Calculated properties

[GLLB-SC] Pb2YNbO6 [C2/m]: calculated smallest direct gap = 4.227 eV
[DFT-LDA] ordered Cs₀.₅Rb₀.₅BrI₂ [R3̄m, No. 166]: calculated smallest direct gap = 1.371 eV
[M06-SX] Hf3PtSe8 [P1]: calculated smallest direct gap = 1.381 eV
[HSE12] ScSbS [P4/nmm, No. 129] (remark: doubtful): calculated smallest direct gap = 0.604 eV
[r²SCAN] K₃SeF [Pm3̄m, No. 221]: calculated smallest direct gap = 2.949 eV
[PBE0] ordered SrTe₀.₇₅S₀.₂₅ [Pm3̄m, No. 221], under uniaxial strain of -1% in the [001] direction: calculated smallest direct gap = 3.420 eV
[DSH] GaS₂ [P1̄, No. 2]: calculated smallest direct gap = 2.766 eV
[HSEsol] manganese aluminum germanide [I4mm, No. 107]: calculated smallest direct gap = 1.997 eV
[HSEsol] orthorhombic tridymite (silicon dioxide) [C222₁, No. 20]: calculated smallest direct gap = 7.370 eV [experiment: SiO2 (P42/mnm): optical gap = 8.75 eV (single crystal, 290 K, optical absorption threshold)]
[PBEsol+SOC] CsLaTe₂ [P6₃/mmc, No. 194], in the CsEuTe₂ lattice: calculated smallest direct gap = 1.599 eV
[HSE] Ca₃SiO [Imma, No. 74], under uniaxial strain of +1% in the [100] direction: calculated smallest direct gap = 0.584 eV, energy relative to the unstrained cell = 0.750 meV/atom, uniaxial stress, positive in tension = 1.245 GPa [experiment: unstrained Ca3SiO (Imma): band gap = 0.87 eV (powder, diffuse reflectance)]
[GGA-PBEsol] CdInAlSe4 [I-4], on the lattice of MgInAlSe4: calculated smallest direct gap = 1.342 eV
[PBE0] Ba2SnI6 [R-3m], on the lattice of Sr2SnI6: calculated smallest direct gap = 3.391 eV
[GGA-PBEsol] YZrNO₂ [I2₁2₁2₁, No. 24]: calculated smallest direct gap = 2.658 eV
[DD-r2SCANH] C₂₈H₃₂ZnO₉ [C2, No. 5], in the C₂₈H₃₂CdO₉ lattice: calculated smallest direct gap = 5.375 eV
[rev-vdW-DF2] LaInCl₆ [C2/c, No. 15], in the YInCl₆ lattice: calculated smallest direct gap = 3.480 eV